{"compound": "wurtzite AlSb", "space_group": "P6_3mc, #186", "method": "PET-OMat-S (machine-learned potential)", "single-crystal elastic constant C44 [GPa]": 24.29}
{"compound": "Ga3Mn6MgAs3", "space_group": "P-6m2, #187", "system": "+1.6% biaxial strain in the (0001) plane", "method": "PET-OMat-S (machine-learned potential)", "E_strain [meV per atom]": 6.197, "direction-averaged in-plane stress σip (positive for tension) [GPa]": 4.058}
{"compound": "V2TaHfSi4", "space_group": "Pmmm, #47", "method": "MACE-MPA-0 (machine-learned potential)", "cell volume per atom [Å3/atom]": 14.7}
{"compound": "NaAsF4", "space_group": "Cmmm", "method": "GGA-PBEsol", "crystallographic density Dx [g/cm^3]": 3.351, "avg. NN distance rNN [Å]": 2.073, "cell parameter a [Å]": 6.990, "unit-cell parameter b [Å]": 7.374, "cell length c [Å]": 3.344, "average distance from the Na site to its 6 nearest neighbors [Å]": 2.295}
{"compound": "B2 RuTi", "space_group": "Pm-3m, #221", "system": "+1.6% biaxial strain in the (110) plane", "lab value": "unstrained RuTi (Pm-3m): volume 14.47 Å³/atom (diffraction)", "method": "SevenNet-l3i5 (machine-learned potential)", "cell volume per atom [Å3/atom]": 14.9}
{"compound": "ordered W0.5Mo0.5Te2", "system": "free-standing 2D crystal", "method": "PW91", "remark": "doubtful: it includes the strain energy of another functional's geometry", "E_form [eV atom⁻¹]": -0.07}
{"compound": "NbSnSr2O6", "space_group": "P4/mmm, #123", "method": "r2SCAN+rVV10", "calculated band gap [eV]": 0.00}
{"compound": "Si3Ge2Sn", "space_group": "P3m1, #156", "method": "GGA-PBE", "cell parameter a [Å]": 4.063, "cell length c [Å]": 10.02, "crystallographic density Dx [g/cm^3]": 4.034, "avg. NN distance rNN [Å]": 2.456, "shortest Ge–neighbor distance in the first coordination shell [Å]": 2.411, "d_max from Ge to its first coordination shell [Å]": 2.575}
{"compound": "SnCdS2", "space_group": "R3m, #160", "system": "-1.5% uniaxial strain along [1-100]", "method": "PBE+D3(BJ)", "conduction-band effective mass [m_0]": 0.52}
{"compound": "Sn2LaKO6", "space_group": "Cmmm, #65", "system": "on the lattice of KLaTi2O6", "method": "MACE-MPA-0 (machine-learned potential)", "K0 [GPa]": 270}
{"compound": "AlGaB2N4", "space_group": "Cm, #8", "system": "-2% biaxial strain in the (100) plane", "method": "r²SCAN", "conduction-band effective mass [m_0]": 0.68}
{"compound": "ZrNb4Se9Te", "space_group": "P3m1, #156", "method": "PBE+D3(BJ)", "E_form [eV atom⁻¹]": -0.88}